Computed values

a learned potential, Reuss's bound at 300 K, on a structure that the potential relaxed and DFT didn't predicts that K4CaMg3F12 [Im-3m] has a Reuss bulk modulus at 300 K by a learned potential of 67.3 GPa.
r²SCAN gives rhombohedral GeSiO4 [No. 148] a formation energy of -2.34 eV per atom.
r2SCAN, of the electrons alone, at long wavelengths predicts that rhombohedral CuAs2Cl [No. 160] has a refractive index of 2.871 and a birefringence of 0.586.
r²SCAN gives tetragonal vanadium diboride [No. 141] a magnetic moment of 0.00 μB per atom.
HSE gives WTeO6 [R-3] a calculated least direct gap of 3.81 eV and a density of 6.82 g/cm³.
r²SCAN gives trigonal dihafnium selenide [No. 164] a formation energy of -0.86 eV per atom.
r2SCAN+rVV10 gives cubic indium monoiodide [No. 221] a volume of 36.0 Å³ per atom. As measured, InI (Cmcm) has a volume of 37.20 Å³/atom (diffraction).
r2SCAN+rVV10 gives CsInSeCl2 [Pnma] a formation energy of -1.57 eV per atom.
r²SCAN predicts that monoclinic Ca2P2Se6 [No. 14] has a calculated Kane energy of the transition across the least direct gap of 0.23 eV.
DD-r2SCANH with spin-orbit coupling predicts that monoclinic NbMoO6H [No. 7] has an excess of the least direct gap over the band gap by DD-r2SCANH of 0.02 eV.
r²SCAN gives cubic Rh3LaC [No. 221] a formation energy of -0.40 eV per atom.
r²SCAN gives orthorhombic VCu3Te2S2 [No. 35] a density of 5.18 g/cm³, an energy above competing phases of 5 meV/atom and a cohesive energy of 3.86 eV/atom.
r²SCAN gives Sc2ZrAl2C3O2 [R3m] a magnetic moment of 0.00 μB per atom.
G₀W₀@r2SCAN gives tetragonal Mg2B24C [No. 118] a least direct gap by G0W0 from r2SCAN of 3.59 eV and an excess of the least direct gap over the band gap by G0W0 from r2SCAN of 0.00 eV.
r²SCAN gives hexagonal SnRh4Sc6 [No. 187] a magnetic moment of 0.00 μB per atom.
vdW-DF-cx gives rhombohedral Tl4OHCl3 [No. 146] a density of 6.63 g/cm³ and an energy above competing phases of 27 meV/atom.
r2SCAN+rVV10 gives orthorhombic bismuth selenide bromide [No. 59] a calculated band gap of 1.15 eV. Experiment gives BiSeBr (Pnma) an optical gap of 1.54 eV (light polarised E perpendicular to c).
r2SCAN+rVV10 predicts that tetragonal germanium(IV) oxide [No. 92] has a density of 4.14 g/cm³, an energy above competing phases of 123 meV/atom and a cohesive energy of 5.03 eV/atom. In the lab, GeO2 (rutile structure, P42/mnm) shows a density of 6.279 g/cm³ (298 K). In the lab, GeO2 (tetragonal, P42/mnm) shows a cohesive energy of 4.9919 eV per atom (0 K).
PBEsol, with HSE06's band energies predicts that trigonal Zn2SrP2 [No. 164] (carriers: both) has an electron mobility from full matrix elements, along the best axis of 180 cm²/(V s), an electron mobility in the basal plane, where the crystal is tetragonal, trigonal or hexagonal of 180 cm²/(V s), an electron mobility along c, where the crystal is tetragonal, trigonal or hexagonal of 38 cm²/(V s), a weighted electron mobility, the mobility times the density-of-states mass to the power 3/2 of 170 cm²/(V s), a momentum relaxation time of electrons of 25 fs and a size of the Seebeck coefficient with 10¹⁸ electrons per cm³, by that model of 470 μV/K.
r2SCAN+rVV10 gives hexagonal beryllium difluoride [No. 175] (remark: without LO-TO splitting) a highest zone-center phonon of 981 cm⁻¹.
r2SCAN, of the electrons alone, at long wavelengths gives cubic InCs3F6 [No. 225] a refractive index of 1.477 and a birefringence of 0.000.
phonons alone in r2SCAN, at 300 K gives orthorhombic RhLi4Ge [No. 71] a mean free path of electrons at 300 K in r2SCAN of 9.6 nm.
r2SCAN+D4, at 0 K, by one route gives monoclinic MoO3·H2O [No. 4] a spontaneous polarisation of 36.0 μC/cm².
r²SCAN predicts that KBaAu2Sb2 [P-3m1] has a phonon-limited resistivity at 300 K along the best direction in r2SCAN of 14.70 μΩ cm, a ratio of the highest to the lowest resistivity by direction in r2SCAN of 1196.97, a phonon-limited resistivity at 77 K by Ziman's formula in r2SCAN of 4.49 μΩ cm, a rise of the phonon-limited resistivity with temperature at 300 K in r2SCAN of 0.35 % per K, a Drude lifetime of the electrons at 300 K in r2SCAN of 19.0 fs and a plasma energy in r2SCAN of 3.42 eV.